{"compound": "ScAgGa", "space_group": "P63/mmc", "system": "Ta replacing Sc (Ta_Sc), sublattice concentration 1/12", "method": "optPBE-vdW", "D(E) averaged from about 0.4 eV below to about 0.4 eV above EF [states/eV per atom]": 0.587}
{"compound": "kawazulite (Bi2Te2Se)", "method": "HSE06+D3(BJ)", "calculated largest eigenvalue gap in the neighborhood of the Fermi level [eV]": 0.491, "calculated energy of the lowest unoccupied state relative to the highest occupied state [eV]": 0.491, "experimental value": "band gap = 0.3 eV (kawazulite, rhombohedral tetradymite-type, single crystal, 295 K, infrared reflectance with Kramers-Kronig analysis)"}
{"compound": "Zr2CoSi2(010) surface", "space_group": "C2/m", "system": "5.8 Å slab", "method": "r2SCAN meta-GGA", "⟨dNN⟩ [angstrom]": 2.426, "film thickness t from the outermost nuclear positions [angstrom]": 4.061, "minimum interatomic distance [angstrom]": 2.143}
{"compound": "monoclinic calcium dicarbide-III", "method": "revPBE0", "calculated largest eigenvalue gap in the neighborhood of the Fermi level [eV]": 4.432, "calculated energy of the lowest unoccupied state relative to the highest occupied state [eV]": 4.432}
{"compound": "Ti5Ru7", "space_group": "P-3m1", "method": "PET-OMat-S (machine-learned potential)", "heat of formation [eV atom⁻¹]": -0.27}
{"compound": "cobalt(IV) oxide", "system": "Ru replacing Co (Ru_Co) in a sheet, sublattice concentration 1/12", "method": "BEEF-vdW", "remark": "doubtful: it includes the strain energy of another functional's geometry", "ΔE_sub [eV]": -0.23}
{"compound": "AlB2-type TiB2", "space_group": "P6/mmm", "system": "Pt substituting for Ti, 1 in 8", "method": "HSE06 hybrid DFT", "D(E) averaged from about 0.4 eV below to about 0.4 eV above EF [states/eV per atom]": 0.128}
{"compound": "titanium monoaluminide", "space_group": "P3m1", "method": "HSE12s", "D(E) averaged from about 0.4 eV below to about 0.4 eV above EF [states/eV per atom]": 0.654}